crystal, symmetry, case, method, remark, result, expt.
cubic ReO₃, -, at p = 12 GPa, SOGGA, -, "density of states within about 0.2 eV of the Fermi level 0.203 states/eV per atom; mean Fermi velocity 9.254 10⁵ m/s; Drude plasma energy (mean over directions) 5.990 eV; resistivity times mean free path, ρλ (mean over directions) 12.67 10⁻¹⁶ Ω m²", ReO3 (Pm-3m) at ambient pressure: plasma energy = 5.5 eV
ZrMo₂AlN₄, "P3m1, trigonal", -, PET-OMAD-S (machine-learned potential), without LO-TO splitting, top optical phonon 876 cm-1, -
LuAl₂Si₂, "P3̄m1, trigonal", -, rev-vdW-DF2, -, density of states within about 0.2 eV of the Fermi level 0.297 states/eV per atom, -
NbWV₄, "F4̄3m, cubic", -, HSE06 hybrid DFT, -, energy of formation -0.14 eV/atom, -